First-principles data

Within r²SCAN, La₂MnO₄ (I4/mmm, tetragonal) (remark: doubtful: it includes the strain energy of another functional's geometry) is found to have a ΔE_f of -3.12 eV atom⁻¹.
Within r2SCAN-L, Mg₂Sn₃ZnO₆ (Pm, monoclinic) is found to have a calculated smallest direct gap of 1.548 eV.
Within r²SCAN, Ti8Fe6IrPt (I4/mmm) (-1% biaxial strain in the (110) plane) is found to have a lattice parameter along the a axis of 4.149 Å, a unit cell dimension c of 24.47 Å, a density ρ of 8.714 g/cm³, a mean nearest-neighbour (NN) spacing of 2.547 Å, a shortest bond length from Fe to its first coordination sphere of 2.517 Å and a longest Fe bond length in the first coordination shell of 2.563 Å.
ZnIn3AsTe4 (P1) (P1 order with 50% unlike pairs) was studied in HSE, where its cell volume per atom equals 33.0 Å3/atom.
TiNbS (P4/nmm, tetragonal) was studied in r2SCAN+D3(BJ), where its DOS within ~0.2 eV of E_F equals 0.539 states/eV per atom.
Within r²SCAN, Sn2CdHgSe4 (P2/m) is found to have a calculated band-gap energy of 0.00 eV.
Within PET-OMat-S (machine-learned potential), Ni₆AlS₂ (I4mm, tetragonal) is found to have a ΔE_f of -0.39 eV atom⁻¹.
Within GGA-PBEsol, MnPt₇ (I4/mmm, tetragonal) (+0.5% uniaxial strain along [110]) is found to have a magnetic moment per atom of 0.55 μ_B/atom.
Measurements on unstrained Cu2ZnSiS4 (Pmn21) find a volume of 18.26 Å³/atom (296 K, diffraction). stannite Cu₂ZnSiS₄ (-1.6% biaxial strain in the (110) plane) was studied in HSE, where its cell volume per atom equals 17.9 Å3/atom.
H₄GeNCl₃ (R3, rhombohedral) (on the lattice of H4SnNCl3) was studied in rev-vdW-DF2, where its G_VRH equals 4.11 GPa, its VRH-averaged elastic modulus E equals 9.89 GPa, its second-order elastic constant C11 equals 14.96 GPa, its second-order elastic constant C12 equals 5.92 GPa and its second-order elastic constant C13 equals 2.30 GPa.
Within rSCAN, ordered In₀.₅Ga₀.₅As (P3m1, trigonal) (remark: doubtful: it includes the strain energy of another functional's geometry) is found to have a ΔE_f of -0.38 eV atom⁻¹.
Ba₃SnTe₃S (Cm, monoclinic) was studied in GGA-PBEsol, where its ΔE_f equals -1.43 eV atom⁻¹.